First-principles data

Experimentally, ZnSe (F-43m) has a bulk modulus of 62.4 GPa. Calculations on ZnSe (P4/nmm) with PBE+D3(BJ) yield a bulk modulus B of 30 GPa.
Calculations on AgAu (R-3m) with EAM (force field) yield a bulk modulus B of 138 GPa.
With GGA-PBE, we obtain for In4Sb3P (P-43m) a bulk modulus B of 41 GPa.
Calculations on La2SrP2Cl2 (Cc) with PET-MAD-S 1.6 (machine-learned potential) yield a bulk modulus B of 41 GPa.
Calculations on Zn2CdMgO4 (P3m1) with GGA-PBEsol yield a bulk modulus B of 134 GPa.
Calculations on Al5Cu3Pt2 (P4/mmm) with GGA-PBE yield a bulk modulus B of 141 GPa.
Calculations on Ag3Ca3P2As (P-6) with GGA-PBEsol yield a bulk modulus B of 78 GPa.
With GGA-PBE, we obtain for MgBaS2 (R-3m) a bulk modulus B of 53 GPa.
As measured, Cu2O (Pn-3m) has a bulk modulus of 111.96 GPa (Cu2O type, adiabatic, Hill average from single-crystal elastic constants, ultrasonic pulse). Calculations on Cu2O (Pn-3m) with GGA-PBEsol yield a bulk modulus B of 134 GPa.
Calculations on AuInSb2 (P-4m2) with r²SCAN yield a bulk modulus B of 53 GPa.
Calculations on Ti4S7Se (R3m) with PET-OMAD-S (machine-learned potential) yield a bulk modulus B of 49 GPa.
With MACE-MPA-0 (machine-learned potential), we obtain for Hf3Nb3Si2 (R32) a bulk modulus B of 177 GPa.